DFT results

Sc₂Te₃ [R3̄]; r2SCAN; volume: 31 Å³ per atom [measured: Sc2Te3 (Fddd): volume = 29.41 Å³/atom (298 K, diffraction)]
1T-PtSe₂; rev-vdW-DF2; volume: 21 Å³ per atom [measured: volume = 20.18 Å³/atom (diffraction)]
V₃CoNi₂ [P4/mmm]; r2SCAN+rVV10; volume: 11 Å³ per atom
BaAu [Pnma]; r2SCAN; volume: 34 Å³ per atom [measured: volume = 32.83 Å³/atom (diffraction)]
HfPtGe [P6̄2m]; PET-OMat-S (machine-learned potential); volume: 17 Å³ per atom
Cs2TeCl4Br2 [I4/mmm]; r2SCAN; volume: 35 Å³ per atom
LaNiCu₂ [P1̄]; PBEsol; volume: 17 Å³ per atom
Sr₂Zn₂GeSn [P6̄m2]; r2SCAN; volume: 26 Å³ per atom
RbTlIn₂I₂Cl₂ [P2/m]; optB88-vdW; volume: 40 Å³ per atom
Ta4NbMo [Amm2]; PBEsol; volume: 17 Å³ per atom
Cd₄Sn₃GeAs₈ [I4̄m2]; PET-OMAD-S (machine-learned potential); volume: 27 Å³ per atom
Fe₆AlGa [Amm2]; PBEsol; volume: 12 Å³ per atom
CoAg2Cu3 [P-3m1]; EAM (force field); volume: 14 Å³ per atom
CaRu₂BSi₂ [P4/mmm]; HSE06; volume: 15 Å³ per atom
Pb₄O₂SBr₂ [C2/m]; r2SCAN+rVV10; volume: 25 Å³ per atom
Sc₃As₂S [C2/c]; PET-OMat-S (machine-learned potential); volume: 20 Å³ per atom
ZrTa₃W₈ [P3m1]; HISS; volume: 17 Å³ per atom
Ag₆InAu [Pmm2]; PBEsol; volume: 17 Å³ per atom
zircon (ZrSiO₄); SCAN; volume: 11 Å³ per atom [measured: volume = 10.90 Å³/atom (diffraction)]
CdZnGe₂As₄ [I4̄]; vdW-DF3-opt2; volume: 24 Å³ per atom
rock-salt MgSe [Fm-3m]; MACE-MPA-0+D3(BJ) (machine-learned potential); volume: 20 Å³ per atom
La₂FeGe₄ [Amm2]; PBEsol; volume: 21 Å³ per atom
V₂Cu₅Ni [P4̄m2]; SevenNet-l3i5 (machine-learned potential); volume: 12 Å³ per atom
Ca₃Mg₄Sc [P4/mmm]; PBEsol; volume: 28 Å³ per atom